{"compound": "LiNb2O5", "space_group": "Cmcm", "method": "r²SCAN", "mean atomic volume [A^3/atom]": 12.5}
{"compound": "Ir3Hf5", "space_group": "P6_122, no. 178", "method": "r²SCAN", "mean atomic volume [A^3/atom]": 19.0}
{"compound": "pre-perovskite lead titanate", "space_group": "I4/m, no. 87", "lab value": "volume 14.65 Å³/atom (293 K, diffraction)", "method": "r²SCAN", "mean atomic volume [A^3/atom]": 14.7}
{"compound": "gurimite (barium orthovanadate)", "lab value": "volume 15.88 Å³/atom (diffraction)", "method": "r2SCAN+U", "mean atomic volume [A^3/atom]": 15.9}
{"compound": "RuTi3Zr12Pb16O48", "space_group": "P1, no. 1", "method": "r²SCAN", "mean atomic volume [A^3/atom]": 14.1}
{"compound": "CdK2O2", "space_group": "Pbcn, no. 60", "lab value": "volume 19.20 Å³/atom (diffraction)", "method": "r²SCAN", "mean atomic volume [A^3/atom]": 19.1}
{"compound": "KNaSiF6 (potassium sodium hexafluorosilicate)", "space_group": "Pnma, no. 62", "lab value": "volume 13.94 Å³/atom (diffraction)", "method": "r²SCAN", "mean atomic volume [A^3/atom]": 13.4}
{"compound": "ScCa2O3", "space_group": "Immm, no. 71", "method": "r²SCAN", "mean atomic volume [A^3/atom]": 12.6}